DFT results

WMoN2 (Imm2) (+2% uniaxial strain along [100]) was studied in TPSS, where its average DOS within approximately ±0.2 eV of the Fermi level equals 0.532 states/eV per atom and its average electron speed at the Fermi level equals 5.747 10⁵ m/s.
PbSn3O8 (Cmmm) was studied in PBEsol, where its theoretical Eg (direct) equals 0.162 eV.
Within MACE-MPA-0 (machine-learned potential), TiTa (R-3m) is found to have an average volume per atom of 18 Å³/atom.
Within PBEsol, Al3P2As (C222, No. 21) ((001) biaxial strain, ε∥ = +2.4%, ε⊥ = 0) is found to have a mean distance to the closest neighbouring atom of 2.425 angstrom, a shortest center-to-vertex distance in the Al coordination polyhedron of 2.412 angstrom and a distance from Al to its farthest first-shell neighbor of 2.479 angstrom.
In the lab, unstrained Ba2SiO4 (Pnma) shows a volume of 15.84 Å³/atom (diffraction). orthorhombic Ba2SiO4 (Pnma, No. 62) ((010) in-plane biaxial strain of +1.5%) was studied in PBEsol, where its average volume per atom equals 16 Å³/atom.
Within PET-OMAD-S+D3(BJ) (machine-learned potential), MgZnSnSe4 (Aem2, No. 39) is found to have a bulk modulus B of 34 GPa.
LaLuO3 (P6_3/mmc, No. 194) was studied in PBEsol, where its electron effective mass m* equals 0.43 m_e.
Within HSEsol, an isolated sheet of ordered W0.25Mo0.75O3 (uniaxially strained in-plane by +1%, normal to a shortest lattice vector) (remark: doubtful) is found to have a valence band maximum below the vacuum level of 9.1 eV.
ordered Hg0.5Zn0.5S (P6_3mc, No. 186) (+2.25% shear deformation between [1-100] and [0001]) was studied in PET-MAD-S 1.6 (machine-learned potential), where its strain energy per atom equals 0.664 meV per atom and its tangential stress equals 0.414 GPa.
ordered CdS0.5Se0.5 (R-3m, No. 166) was studied in PBEsol, where its average volume per atom equals 21 Å³/atom.
K3PdNiO4 (Cmcm, No. 63) was studied in r2SCAN, where its theoretical E_CBM − E_VBM over the mesh k-points only (may exceed the true Eg, taken as 0 if below 0.1 eV) equals 0.42 eV.
GaSb3N4 (P-43m, No. 215) was studied in PBE, where its average DOS within approximately ±0.2 eV of the Fermi level equals 0.454 states/eV per atom.
Within PET-OMat-S (machine-learned potential), TiRu3O8 (Immm, No. 71) ((001) in-plane biaxial strain of +1.6%) is found to have a strain energy per atom of 9.216 meV per atom and an avg. in-plane stress (+ = tension) of 8.243 GPa.
Within mBJ, Sn2GeSi3N8 (Pm) is found to have a theoretical Eg (direct) of 2.838 eV.
BaAl4 (I4/mmm) (-0.75% uniaxial strain along [001]) was studied in r2SCAN, where its average volume per atom equals 23 Å³/atom.
Within rev-vdW-DF2, SnTi2S6 (P-3m1, No. 164) (remark: doubtful: the gap is so narrow that the bands may be crossed or inverted) is found to have a theoretical Eg (direct) of 0.399 eV.
In experiments on AgBr (Fm-3m), the hole mass is 1.1 m_e. rock-salt AgBr (Fm-3m, No. 225) was studied in PW91, where its mh* (harmonic average over directions) equals 0.573 m_e.
Within r2SCAN, ZrSnP2I2 (Pm, No. 6) (remark: doubtful) is found to have an average DOS within approximately ±0.2 eV of the Fermi level of 0.251 states/eV per atom.
Within vdW-DF2, Zn2TiSnO6 (R3) (+1.5% uniaxial strain along [0001], other dimensions held) is found to have a theoretical bandgap of 2.6 eV.
Within PBEsol, LaLuAl2O6 (R32, No. 155) is found to have an average volume per atom of 10 Å³/atom.
Experimentally, HfFe6Ge6 (P6/mmm) has an ordered moment of 1.9 μB (for Fe, at a low temperature, by neutron diffraction, on a powder). HfFe6Ge6 (P6/mmm, No. 191) was studied in LDA, where its average DOS within approximately ±0.4 eV of the Fermi level equals 1.017 states/eV per atom, its spin polarisation in the vicinity of the Fermi level equals -37.26 % and its largest single-site spin moment (m_max) equals 1.369 Bohr magnetons.
Experiment gives unstrained Ti4AlN3 (P63/mmc) a volume of 11.33 Å³/atom (diffraction). Ti4AlN3 MAX phase ((0001) in-plane biaxial strain of -1%) was studied in GFN1-xTB (tight binding), where its average volume per atom equals 10 Å³/atom.
Mo3VS7Se (P3m1, No. 156) ((0001) in-plane biaxial strain of -1.5%) was studied in LDA, where its average DOS within approximately ±0.4 eV of the Fermi level equals 0.228 states/eV per atom and its largest single-site spin moment (m_max) equals 0.002 Bohr magnetons.
Within r2SCAN, PdMoTe4 (P-3m1, No. 164) (at 2 GPa) is found to have an average DOS within approximately ±0.2 eV of the Fermi level of 0.539 states/eV per atom.